| Formula | Space group | Case | lab value | Method | Remark | Result |
|---|---|---|---|---|---|---|
| ScZrN | P-6m2 | - | - | HSE | - | energy of formation -1.33 eV per atom |
| MgScNO | Pmma | - | - | SevenNet-0 (machine-learned potential) | - | bulk modulus 135 GPa |
| LiBaInBi2 | I-4m2 | - | - | DFT-LDA | - | energy of formation -0.65 eV per atom |
| CdFeSn | P4/nmm | - | - | TASK | - | density of states within about 0.4 eV of the Fermi level 0.500 states/eV per atom; largest spin moment on one atom 3.117 μB |
| monoclinic ordered AgGe2Sb2.5As0.5 | No. 8 | - | - | SevenNet-0 (machine-learned potential) | - | volume 30.1 Å³ per atom |
| Cu4TiTe4 | I-42m | +0.75% uniaxial strain along [110] | - | r²SCAN | - | lattice constant a 5.977 Å; lattice constant c 12.02 Å; density 6.285 g/cm³; mean distance to the nearest neighbour 2.572 Å; shortest distance from Cu to its first shell of neighbours 2.552 Å; longest distance from Cu to its first shell of neighbours 2.856 Å |
| tetragonal Au2In2BiSb | No. 115 | - | - | SCAN+rVV10 | - | volume 24.8 Å³ per atom |
| tetragonal HfScCu | No. 107 | - | - | r²SCAN | - | volume 19.0 Å³ per atom |
| merenskyite (PdTe2) | - | - | volume 23.90 Å³/atom (113 K, diffraction) | GGA-PBEsol | - | volume 23.9 Å³ per atom |
| trigonal Sc2NiGa3 | No. 156 | - | - | vdW-DF2 | - | energy of formation -0.50 eV per atom |
| InGaN2 | R-3m | at 1.5 GPa | In0.5Ga0.5N (alloy, wurtzite, P63mc): band gap 1.75 eV (film, 295 K, optical absorption) | HSE12s | - | computed smallest direct gap 2.078 eV |
| tetragonal LaAgOSe | No. 129 | -2% uniaxial strain along [001] | - | vdW-DF2 | doubtful: the cell isn't fully relaxed | volume 22.0 Å³ per atom |